## SeTeZr, 2D slab
PET-OMAD-S (machine-learned potential) results
remark: without LO-TO splitting
top optical phonon: 244 cm⁻¹

## ordered Co2Ge0.5Si0.5 (P-6m2, no. 187)
DFT-PBE results
density of states within about 0.2 eV of the Fermi level: 1.022 states/eV per atom

## Ba2NbO6Sn (P4/mmm, no. 123)
DFT-PBE results
volume: 15.5 Å³ per atom

## ordered CdS0.5Se0.5 (Pm, no. 6), ε_[100] = -0.5%, uniaxial
DFT-PBE results
mean electron mass: 0.09 electron masses

## ZrCo6Ge3Si3 (P-6m2), at 6 GPa
DFT (LDA) results
density of states within about 0.4 eV of the Fermi level: 0.665 states/eV per atom

## magnesium germanium nitride (MgGeN2) (R3m, no. 160)
DFT (LDA) results
volume: 11.7 Å³ per atom

## zincblende zinc(II) selenide (F-43m, no. 216)
MS2 results
volume: 22.6 Å³ per atom
measured: volume 22.76 Å³/atom (diffraction)

## Ca3AsPO8 (R3m), +2% uniaxial strain along [11-20]
DFT-PBEsol results
mean electron mass: 0.51 electron masses

## MoN2Nb (P-6m2, no. 187)
rev-vdW-DF2 results
density of states within about 0.2 eV of the Fermi level: 0.401 states/eV per atom

## As3GaIn2 (P3m1, no. 156)
PET-OMat-S (machine-learned potential) results
shear modulus (Hill average): 27.24 GPa
Young's modulus (Hill average): 69.45 GPa
elastic constant C11: 91.60 GPa
elastic constant C12: 33.89 GPa
elastic constant C13: 27.62 GPa
elastic constant C33: 101.5 GPa

## AlHf3N (Cmcm, no. 63), +1.5% (001) biaxial strain
DFT-PBE results
lattice constant a: 3.367 Å
lattice constant b: 11.56 Å
lattice constant c: 8.796 Å
density: 11.19 g/cm³
mean distance to the nearest neighbour: 2.384 Å
shortest distance from N to its first shell of neighbours: 2.258 Å
measured: unstrained AlHf3N (phase not stated): density 11.2 g/cm³ (ceramic)

## ordered NbW0.5Mo0.5Se4 (Imm2, no. 44)
PBE+D3(BJ) results
lattice constant a: 3.349 Å
lattice constant b: 25.26 Å
lattice constant c: 5.802 Å
density: 7.427 g/cm³
mean distance to the nearest neighbour: 2.562 Å
shortest distance from W to its first shell of neighbours: 2.541 Å

## HfTi2VO8 (Cmm2)
revPBE results
net moment: 0.08 μB per atom

## 3R-molybdenum disulphide, at p = 6 GPa
PBE+D3(BJ) results
lattice constant a: 3.109 Å
lattice constant c: 16.98 Å
density: 5.610 g/cm³
mean distance to the nearest neighbour: 2.380 Å
shortest distance from Mo to its first shell of neighbours: 2.379 Å
longest distance from Mo to its first shell of neighbours: 2.382 Å
measured: MoS2 (3R, R3m) at ambient pressure: density 5.0098 g/cm³ (single crystal); MoS2 (α (rhombohedral, hR3), R3m) at ambient pressure: a = 3.163, c = 18.37 Å

## BInN2 (P-4m2, no. 115), ε = +1.5% along [110], all other strain components zero
HSE06@PBE results
calculated smallest direct gap: 1.720 eV

## HfSSe (C2/m, no. 12), shear strain of +3.6% between the [010] and [100] directions
r2SCAN+rVV10 results
remark: without LO-TO splitting
top optical phonon: 315 cm⁻¹